Formula	Space group	Case	Method	Remark	Result	measured
tausonite (strontium titanium oxide)	-	+2.4% (110) biaxial strain	rigid-ion Morse (force field)	without LO-TO splitting	highest zone-center phonon 686 cm-1	unstrained SrTiO3 (cubic perovskite, Pm-3m): highest zone-centre phonon 544 cm⁻¹ (single crystal, 300 K, infrared ellipsometry)
TaBiBa2O6	Pmm2	-	rev-vdW-DF2	-	electron effective mass 1.17 m_e	-
stannic sulfide (SnS2)	-	freestanding sheet	PBE	-	mean distance to the nearest neighbour 2.595 Å; height between the outermost atoms 2.956 Å; lattice constant a 3.694 Å; mean distance from the Sn site to its 6 nearest neighbours 2.595 Å	-
Al2RuCo	P4/mmm	+3% [001] uniaxial strain	PBEsol	-	volume 12.4 Å³/atom	-
AlB2N3	Cmc2_1	pressure: 8 GPa	optB88-vdW	doubtful	hole mass (harmonic mean over directions) 1.137 m_e	-
SrLuGaO4	I4mm	-	PBE	-	hole mass (harmonic mean over directions) 1.496 m_e	-
Pd2Pt2GeSi3	Pm	-	PET-OMat-S (machine-learned potential)	without LO-TO splitting	highest zone-center phonon 384 cm-1	-
ordered Cd0.5Zn0.5Te	P6_3mc	-	HSE06@PBE	-	calculated band gap 1.38 eV	-
GeScSb3Te7	P3m1	-	LDA	doubtful: the gap is so narrow that the bands may be inverted	electron effective mass 0.17 m_e	-
ordered PdSi0.5Ge0.5	P2_1	-3% [010] uniaxial strain	vdW-DF-cx	-	density of states within about 0.2 eV of the Fermi level 0.295 states/eV per atom	-
CuAuHf2Si4	P-4m2	-	PBEsol	-	formation energy -0.51 eV/atom	-
ordered CuGa0.5In0.5O2	P-3m1	-	PBEsol	doubtful	static dielectric constant 10.1	-
Sn3C2Ge	P3m1	-	PET-OMat-S (machine-learned potential)	-	elastic constant C11 124.2 GPa; elastic constant C12 42.23 GPa; elastic constant C13 11.97 GPa; elastic constant C33 65.98 GPa; elastic constant C44 -5.42 GPa	-
Ru11Mo	Pmm2	+1% uniaxial strain along [100]	MS2	-	volume 13.5 Å³/atom	-
ordered InAs0.75P0.25	P-43m	+1.6% (001) biaxial strain	PET-OMat-S (machine-learned potential)	-	energy relative to the unstrained cell 3.291 meV/atom; mean in-plane stress, positive in tension 1.126 GPa	-
NaYSeTe	R3m	-	PBE	-	electron effective mass 0.51 m_e	-